First-principles data

According to r2SCAN, quasi-harmonic to first order, BMoO3 in R-3c has a mean linear thermal expansion at 300 K by r2SCAN of 3.5 10⁻⁶/K, a mean linear thermal expansion from 300 to 1000 K by r2SCAN of 4.7 10⁻⁶/K, a mean Grüneisen parameter at 300 K by r2SCAN of 0.74 and a thermal pressure coefficient at 300 K by r2SCAN of 1.89 MPa/K. At the r2SCAN, quasi-harmonic to first order level, CaO6Pt3 in Cmmm shows a mean linear thermal expansion at 300 K by r2SCAN of 5.2 10⁻⁶/K, a mean linear thermal expansion from 300 to 1000 K by r2SCAN of 6.7 10⁻⁶/K, a mean Grüneisen parameter at 300 K by r2SCAN of 1.22 and a thermal pressure coefficient at 300 K by r2SCAN of 3.13 MPa/K. At the r2SCAN, quasi-harmonic to first order level, CTa3V3 in I4_1/amd shows a mean linear thermal expansion at 300 K by r2SCAN of 5.9 10⁻⁶/K, a mean linear thermal expansion from 300 to 1000 K by r2SCAN of 6.4 10⁻⁶/K, a mean Grüneisen parameter at 300 K by r2SCAN of 1.33 and a thermal pressure coefficient at 300 K by r2SCAN of 3.44 MPa/K. According to r2SCAN, quasi-harmonic to first order, F12Fe2KLi2Rb3 in Pn-3m has a mean linear thermal expansion at 300 K by r2SCAN of 38.4 10⁻⁶/K, a mean Grüneisen parameter at 300 K by r2SCAN of 2.03 and a thermal pressure coefficient at 300 K by r2SCAN of 5.45 MPa/K. At the r2SCAN, quasi-harmonic to first order level, Ca2In2O5 in Pnma shows a mean linear thermal expansion at 300 K by r2SCAN of 8.4 10⁻⁶/K, a mean linear thermal expansion from 300 to 1000 K by r2SCAN of 9.7 10⁻⁶/K, a mean Grüneisen parameter at 300 K by r2SCAN of 1.09 and a thermal pressure coefficient at 300 K by r2SCAN of 2.60 MPa/K. At the r2SCAN, quasi-harmonic to first order level, post-perovskite CaO3Pt shows a mean linear thermal expansion at 300 K by r2SCAN of 7.4 10⁻⁶/K, a mean linear thermal expansion from 300 to 1000 K by r2SCAN of 8.9 10⁻⁶/K, a mean Grüneisen parameter at 300 K by r2SCAN of 1.32 and a thermal pressure coefficient at 300 K by r2SCAN of 3.61 MPa/K. Measurements on CaO3Pt (Cmcm) find a Grüneisen parameter of 1.16 (291 K, expansion and compression by neutron powder diffraction). According to r2SCAN, quasi-harmonic to first order, CoO2 (cobalt(IV) oxide) in Pbcn has a mean linear thermal expansion at 300 K by r2SCAN of 6.0 10⁻⁶/K, a mean linear thermal expansion from 300 to 1000 K by r2SCAN of 8.1 10⁻⁶/K, a mean Grüneisen parameter at 300 K by r2SCAN of 1.34 and a thermal pressure coefficient at 300 K by r2SCAN of 4.45 MPa/K. According to r2SCAN, quasi-harmonic to first order, wolframite indium orthotantalate in P2/c has a mean linear thermal expansion at 300 K by r2SCAN of 4.0 10⁻⁶/K, a mean linear thermal expansion from 300 to 1000 K by r2SCAN of 5.2 10⁻⁶/K, a mean Grüneisen parameter at 300 K by r2SCAN of 0.87 and a thermal pressure coefficient at 300 K by r2SCAN of 2.24 MPa/K. At the r2SCAN, quasi-harmonic to first order level, BCoTi in Cmcm shows a mean linear thermal expansion at 300 K by r2SCAN of 6.7 10⁻⁶/K, a mean linear thermal expansion from 300 to 1000 K by r2SCAN of 8.0 10⁻⁶/K, a mean Grüneisen parameter at 300 K by r2SCAN of 1.35 and a thermal pressure coefficient at 300 K by r2SCAN of 4.03 MPa/K. At the r2SCAN, quasi-harmonic to first order level, CuAl2-type NiTa2 shows a mean linear thermal expansion at 300 K by r2SCAN of 6.2 10⁻⁶/K, a mean linear thermal expansion from 300 to 1000 K by r2SCAN of 6.5 10⁻⁶/K, a mean Grüneisen parameter at 300 K by r2SCAN of 1.64 and a thermal pressure coefficient at 300 K by r2SCAN of 4.26 MPa/K. At the r2SCAN, quasi-harmonic to first order level, Sr6Mg23Zn in Fm-3m shows a mean linear thermal expansion at 300 K by r2SCAN of 19.3 10⁻⁶/K, a mean Grüneisen parameter at 300 K by r2SCAN of 1.22 and a thermal pressure coefficient at 300 K by r2SCAN of 1.74 MPa/K. At the r2SCAN, quasi-harmonic to first order level, LaC2 (lanthanum carbide) in Immm shows a mean linear thermal expansion at 300 K by r2SCAN of 8.2 10⁻⁶/K, a mean linear thermal expansion from 300 to 1000 K by r2SCAN of 9.0 10⁻⁶/K, a mean Grüneisen parameter at 300 K by r2SCAN of 1.26 and a thermal pressure coefficient at 300 K by r2SCAN of 2.34 MPa/K. According to r2SCAN, quasi-harmonic to first order, Al6Ca3MgO13 in R3m has a mean linear thermal expansion at 300 K by r2SCAN of 2.2 10⁻⁶/K, a mean linear thermal expansion from 300 to 1000 K by r2SCAN of 3.8 10⁻⁶/K, a mean Grüneisen parameter at 300 K by r2SCAN of 0.33 and a thermal pressure coefficient at 300 K by r2SCAN of 0.65 MPa/K. According to r2SCAN, quasi-harmonic to first order, ZrTaSiBO8 in I-4m2 has a mean linear thermal expansion at 300 K by r2SCAN of 3.3 10⁻⁶/K, a mean linear thermal expansion from 300 to 1000 K by r2SCAN of 4.7 10⁻⁶/K, a mean Grüneisen parameter at 300 K by r2SCAN of 0.93 and a thermal pressure coefficient at 300 K by r2SCAN of 2.50 MPa/K. At the r2SCAN, quasi-harmonic to first order level, gamma-magnesium orthogermanate shows a mean linear thermal expansion at 300 K by r2SCAN of 6.8 10⁻⁶/K, a mean linear thermal expansion from 300 to 1000 K by r2SCAN of 8.8 10⁻⁶/K, a mean Grüneisen parameter at 300 K by r2SCAN of 1.20 and a thermal pressure coefficient at 300 K by r2SCAN of 3.49 MPa/K. At the r2SCAN, quasi-harmonic to first order level, Li2Ni5O8Ti in Immm shows a mean linear thermal expansion at 300 K by r2SCAN of 11.3 10⁻⁶/K, a mean linear thermal expansion from 300 to 1000 K by r2SCAN of 13.2 10⁻⁶/K, a mean Grüneisen parameter at 300 K by r2SCAN of 1.55 and a thermal pressure coefficient at 300 K by r2SCAN of 5.68 MPa/K. According to r2SCAN, quasi-harmonic to first order, rutile chromium(IV) oxide in P4_2/mnm has a mean linear thermal expansion at 300 K by r2SCAN of 5.8 10⁻⁶/K, a mean linear thermal expansion from 300 to 1000 K by r2SCAN of 7.6 10⁻⁶/K, a mean Grüneisen parameter at 300 K by r2SCAN of 1.35 and a thermal pressure coefficient at 300 K by r2SCAN of 4.27 MPa/K. Experimentally, CrO2 (P42/mnm) has a linear thermal expansion coefficient of 18.7 10⁻⁶/K (along a). At the r2SCAN, quasi-harmonic to first order level, YVO4 (yttrium vanadate) in I4_1/amd shows a mean linear thermal expansion at 300 K by r2SCAN of 3.5 10⁻⁶/K, a mean linear thermal expansion from 300 to 1000 K by r2SCAN of 4.6 10⁻⁶/K, a mean Grüneisen parameter at 300 K by r2SCAN of 0.62 and a thermal pressure coefficient at 300 K by r2SCAN of 1.43 MPa/K. Experiment gives YVO4 (I41/amd) a linear thermal expansion coefficient of 7.3 10⁻⁶/K. According to r2SCAN, quasi-harmonic to first order, MgN4P2 in R-3 has a mean linear thermal expansion at 300 K by r2SCAN of 1.9 10⁻⁶/K, a mean linear thermal expansion from 300 to 1000 K by r2SCAN of 3.5 10⁻⁶/K, a mean Grüneisen parameter at 300 K by r2SCAN of 0.51 and a thermal pressure coefficient at 300 K by r2SCAN of 1.10 MPa/K. According to r2SCAN, quasi-harmonic to first order, Mg4N4Zr in P-1 has a mean linear thermal expansion at 300 K by r2SCAN of 8.4 10⁻⁶/K, a mean linear thermal expansion from 300 to 1000 K by r2SCAN of 10.1 10⁻⁶/K, a mean Grüneisen parameter at 300 K by r2SCAN of 1.13 and a thermal pressure coefficient at 300 K by r2SCAN of 2.75 MPa/K. At the r2SCAN, quasi-harmonic to first order level, AgO2Y in P6_3/mmc shows a mean linear thermal expansion at 300 K by r2SCAN of 3.7 10⁻⁶/K, a mean linear thermal expansion from 300 to 1000 K by r2SCAN of 4.8 10⁻⁶/K, a mean Grüneisen parameter at 300 K by r2SCAN of 0.58 and a thermal pressure coefficient at 300 K by r2SCAN of 1.22 MPa/K. According to r2SCAN, quasi-harmonic to first order, Sc2InS4 in Fd-3m has a mean linear thermal expansion at 300 K by r2SCAN of 15.0 10⁻⁶/K, a mean linear thermal expansion from 300 to 1000 K by r2SCAN of 15.9 10⁻⁶/K, a mean Grüneisen parameter at 300 K by r2SCAN of 1.57 and a thermal pressure coefficient at 300 K by r2SCAN of 2.65 MPa/K. According to r2SCAN, quasi-harmonic to first order, Cl8MgNa6 Suzuki phase has a mean linear thermal expansion at 300 K by r2SCAN of 34.8 10⁻⁶/K, a mean Grüneisen parameter at 300 K by r2SCAN of 1.41 and a thermal pressure coefficient at 300 K by r2SCAN of 2.38 MPa/K. According to r2SCAN, quasi-harmonic to first order, Co16Lu5Zr3 in P-4m2 has a mean linear thermal expansion at 300 K by r2SCAN of 11.0 10⁻⁶/K, a mean linear thermal expansion from 300 to 1000 K by r2SCAN of 11.5 10⁻⁶/K, a mean Grüneisen parameter at 300 K by r2SCAN of 1.56 and a thermal pressure coefficient at 300 K by r2SCAN of 4.32 MPa/K.